Computed values

| Crystal | Space group | System | observed | Functional | Remark | Result |
|---|---|---|---|---|---|---|
| RhMoTa6 | Cmmm | - | - | r2SCAN meta-GGA | - | theoretical electronic band gap 0.00 eV |
| K2SF4Cl2 | I4/m | - | - | evGW0@r²SCAN | - | theoretical electronic band gap 4.75 eV |
| ordered In0.2Al0.8Sb0.2As0.8 | R3m | - | - | DFT-LDA | without LO-TO splitting | highest phonon wavenumber at q = 0 (without LO–TO splitting) 380 1/cm |
| SnCdRhRu | F-43m | - | - | HISS | - | single-crystal elastic constant C44 107.5 GPa; Voigt-Reuss-Hill Poisson ratio ν_VRH 0.289; longitudinal sound speed in the polycrystalline material 5.346 km/s; transverse elastic wave velocity in the polycrystal 2.912 km/s; Debye temperature from elastic constants 384.9 K |
| ordered TiPtGe0.5Si0.5 | P-4m2 | - | - | HSE06 hybrid DFT | - | theoretical minimum direct energy gap 1.673 eV |
| Na2KAs | Fm-3m | - | - | PBEsol+D3(BJ) | - | bulk modulus B 26 GPa |
| enargite-type copper thiophosphate | - | biaxially strained by -1.5% in the (010) plane | - | DFT (PBEsol) | doubtful | static k value 11.3 |
| MgSr5O6 | C2/m | biaxially strained by +3% in the (100) plane | - | r²SCAN+D3(BJ)-ATM | - | E_strain 16.61 meV/atom; mean biaxial stress (tension positive) 5.417 GPa |
| Zn3S2Se | P3m1 | +1.5% biaxial strain in the (0001) plane | - | DFT (PBEsol) | without LO-TO splitting | highest phonon wavenumber at q = 0 (without LO–TO splitting) 327 1/cm |
| PtRu3 | Pm-3m | at the lattice parameters of Fe3Pt | - | r2SCAN meta-GGA | - | theoretical electronic band gap 0.00 eV |
| Cu2BaO2 | I41/amd | - | volume = 16.48 Å³/atom (diffraction) | rigid-ion Morse (force field) | doubtful: it relaxed to a cell whose proportions differ from the given one's by over 8% | volume per atom 16.1 Å³/atom |
| Cu2AuLa3 | P4/mmm | - | - | r2SCAN meta-GGA | doubtful | DOS near E_F (about ±0.2 eV) 0.779 states/eV per atom |
| ordered Mg0.25Cd0.25Zn0.5S | R3m | -1.2% uniaxial strain parallel to [11-20] | - | DFT-LDA | - | theoretical minimum direct energy gap 1.740 eV |
| ordered SnSe1.25Te0.75 | P3m1 | - | - | rVV10 | without LO-TO splitting | highest phonon wavenumber at q = 0 (without LO–TO splitting) 174 1/cm |
| CdSnS3 | R-3 | - | - | DFT-LDA | without LO-TO splitting | highest phonon wavenumber at q = 0 (without LO–TO splitting) 341 1/cm |
| YHTeSe | Pm | - | - | rev-vdW-DF2 | - | E_form -0.98 eV/atom |
| TaSi | Cmcm | - | - | MS-B86bl | doubtful | Fermi-surface average of v_F 5.635 10⁵ m/s |
| SnGaMg5 | P4/mmm | - | - | DFT-LDA | - | volume per atom 21.8 Å³/atom |
| InNa2AsIBr5 | P1 | - | - | mBEEF | - | harmonic mean of the directional hole effective masses 0.362 m₀ |
| B8 aluminum arsenide | - | biaxially strained by +1.2% in the (0001) plane | - | GFN1-xTB (tight binding) | doubtful: it relaxed to a cell whose proportions differ from the given one's by over 8% | E_strain 2.066 meV/atom; mean biaxial stress (tension positive) 1.861 GPa |
| NiRuY4 | I422 | - | - | MACE-MPA-0 (machine-learned potential) | - | maximum zone-centre vibrational frequency of the computational cell 175.4 1/cm |
| Ta2VMnCo2 | C2/m | - | - | DFT (PBEsol) | - | DOS near E_F (about ±0.2 eV) 1.258 states/eV per atom; spin polarisation of the electronic states near the Fermi level -9.51 %; G_Hill 111.4 GPa; Hill Young's modulus E_H 290.9 GPa; maximum site-projected spin moment 0.754 μB; Voigt-Reuss-Hill Poisson ratio ν_VRH 0.305 |
| Zn3PdRh2 | P4/mmm | at 12 GPa | - | HSE06 hybrid DFT | - | DOS near E_F (about ±0.2 eV) 0.269 states/eV per atom |
| Fe2Ca2OS2F2 | I4/mmm | - | - | r2SCAN meta-GGA | - | density ρ 3.854 g/cc; mean distance to the closest neighbouring atom 2.276 Å; unit cell dimension a 3.928 Å; c lattice constant 17.32 Å; Ca-site bond length averaged over the 4 nearest neighbours 2.344 Å |
| open-framework Si (Si24) | Cmcm | - | smallest direct gap = 1.39 eV (powder, optical absorption edge) | mBJ | - | theoretical minimum direct energy gap 1.201 eV |
| Al3PdCa3Ge2 | P-62m | - | - | DFT (PBEsol) | without LO-TO splitting | highest phonon wavenumber at q = 0 (without LO–TO splitting) 313 1/cm |
| ordered In0.5Ga0.25Al0.25As0.75P0.25 | Cm | - | - | MACE-MPA-0+D3(BJ) (machine-learned potential) | - | lowest zone-center optical phonon frequency (negative if imaginary) 52.16 1/cm |
| ZnSrBaSeO6 | F-43m | - | - | r2SCAN meta-GGA | - | E_form -1.95 eV/atom |
| Sn2ReTiS8 | C2/m | - | - | PET-MAD-S 1.6 (machine-learned potential) | - | lowest zone-center optical phonon frequency (negative if imaginary) -82.51 1/cm |
| Zn3SnSSe3 | P3m1 | - | - | vdW-DF2 | - | conduction-band effective mass 0.75 m₀ |
| V3ZrC4 | Pm-3m | - | - | PET-OMAD-S (machine-learned potential) | - | volume per atom 9.8 Å³/atom |
| AgLiB2Se4 | I-4 | - | - | DD-r²SCANH | - | theoretical electronic band gap 3.10 eV |